DFT results

r²SCAN gives the monoclinic InGa3N2Sb2 (010) surface (Cm) (thickness t = 9.5 Å) a theoretical direct band gap of 0.665 eV.
vdW-DF-C09 predicts that the orthorhombic Cs2CaClI3 (010) surface (Immm) (thickness t = 9.1 Å) has an ionization potential (IP) of 4.96 eV.
PET-MAD-S 1.6 (machine-learned potential) predicts that the Ta_Sc defect in tetragonal ScPt2Ag (I4/mmm) (1 of 8 replaced) has a substitution energy of 1.45 eV.
r²SCAN gives the hexagonal Y3Au5 (10-10) surface (P-62m) (thickness t = 12.6 Å) an average nearest-neighbor distance ⟨dNN⟩ of 2.888 angstrom, a distance between the top and bottom atomic planes of the slab of 11.02 angstrom and a minimum interatomic distance of 2.786 angstrom.
r2SCAN+SOC gives monoclinic Y4SnSbSe2 (P2/m) an E_form of -1.61 eV per atom.
LDA gives trigonal TeP2O6Cl2 (P-3) (remark: doubtful: it includes the strain energy of another functional's geometry) an E_form of -1.77 eV per atom.
HSE gives Pd substituting for Ir (12-fold site) in Hf3Ir5B2 (P4/mbm) (5% Pd) a N(E) within ~0.4 eV of EF of 0.213 states/eV per atom.
vdW-DF2 gives the hexagonal YZr3 (0001) surface (P6_3/mmc) (thickness t = 7.8 Å) (remark: doubtful: it includes the strain energy of another functional's geometry) a surface energy of 1.40 J/m2.
HLE17 gives the (10-10) surface of Hf2TiAl3 (P63/mmc) (13.9 Å film) a N(E) within ~0.2 eV of EF of 1.057 states/eV per atom.
r2SCAN+D3(BJ)-ATM gives a neutral Cs vacancy in Cs2NaTlF6 (Fm-3m) (40-atom cell) a total spin moment ms of the cell of 1 μB and a maximum site-projected spin moment of 0.042 μB.
CHGNet 0.3.0 (machine-learned potential) predicts that the L10 NiFe (110) surface (thickness t = 7.0 Å) has a surface energy of 1.37 J/m2.
r2SCAN+D3(BJ)-ATM predicts that the neutral V_Mg defect (site 1 of 4) in trigonal Mg4Sn3Ge3O16 (P3m1) (cell size N_atoms = 26) has a theoretical widest DOS gap near the Fermi level EF of 2.944 eV and a theoretical E_LUMO − E_HOMO of 0.000 eV.
GGA-PBEsol gives orthorhombic YInIr2O7 (Imma) an E_form of -1.68 eV per atom.
GGA-PBEsol gives the monoclinic MgSn5Te6 (010) surface (C2/m) (thickness t = 19.8 Å) an EA of 4.27 eV.
r²SCAN gives the (001) surface of scheelite-type CaMoO4 (I41/a) (5.7 Å film) a theoretical direct band gap of 4.044 eV. Experimentally, bulk CaMoO4 (tetragonal scheelite, I41/a) has a band gap of 4.5 eV (single crystal, optical absorption).
r²SCAN gives orthorhombic Ba3Sr3Mg3Zn2HgN3 (Pmmm) an E_form of -0.40 eV per atom.
GGA-PBEsol predicts that tetragonal Fe5S4 (I4/m) has a net magnetization of 0.50 μB per atom.
r²SCAN predicts that hexagonal TiFe6Sn6 (P6/mmm) (remark: not the ground state) has a cell length a of 5.319 angstrom and a lattice constant c of 8.936 angstrom.
r²SCAN predicts that a neutral Zr vacancy in Zr2Ti3C5 (R-3m) (40-atom cell) has a mean outward displacement of first-shell atoms from the defect site of 0.074 angstrom and a greatest distance moved by any host atom of 0.083 angstrom.
HSE gives the neutral V_Te defect (site 2 of 5) in trigonal Pd4Te5S3 (P3m1) (cell size N_atoms = 36) a N(E) within ~0.4 eV of EF of 0.300 states/eV per atom.
vdW-DF-cx predicts that the tetragonal SrNi4In2 (101) surface (I4/mcm) (thickness t = 8.3 Å) has a N(E) within ~0.2 eV of EF of 0.864 states/eV per atom.
SevenNet-l3i5 (machine-learned potential) gives BeGaSiN3 (Cc) a mean atomic volume of 9.5 Å3/atom.
PET-OMAD-S (machine-learned potential) predicts that the neutral Zn_Pd defect in tetragonal Zr2PdZn2 (P4/mbm) (30-atom cell, chemical potentials of the pure elements) has an E_form of 0.65 eV.
r²SCAN gives the hexagonal NaBC (11-20) surface (P6_3/mmc) (thickness t = 7.0 Å) an ionization potential (IP) of 3.08 eV.
SG4 gives hexagonal Hf6NiSi2 (P-62m) a N(E) within ~0.4 eV of EF of 0.871 states/eV per atom.
HISS gives the As_Te defect (site 1 of 4) in triclinic HfZr2Se2Te4 (P1) (1 of 16 replaced) a N(E) within ~0.4 eV of EF of 0.122 states/eV per atom.
MACE-MPA-0 (machine-learned potential) gives orthorhombic CaTaNO2 (Pmc2_1) an E_form of -2.52 eV per atom.
GGA-PBEsol predicts that Co3Cu4 (I4mm) has a net magnetization of 0.67 μB per atom.
PET-OMat-S (machine-learned potential) gives RbNiBr3 (P63/mmc) (remark: not the ground state) a mean atomic volume of 30.2 Å3/atom. Experimentally, it has a volume of 28.40 Å³/atom (diffraction).
r²SCAN gives a two-dimensional crystal of orthorhombic Sn2ZnO3 (Pmn2_1) (1L) (remark: doubtful) a hole effective mass mh* harmonically averaged over directions of 2.153 m_e.
r²SCAN gives the tetragonal W8Mo (110) surface (I4/mmm) (thickness t = 6.7 Å) a vacuum work function of 4.95 eV.
HSE12s gives the neutral Ti_Mn defect in tetragonal Ti3MnRh2 (P4/mmm) (cell size N_atoms = 24) a N(E) within ~0.4 eV of EF of 0.581 states/eV per atom.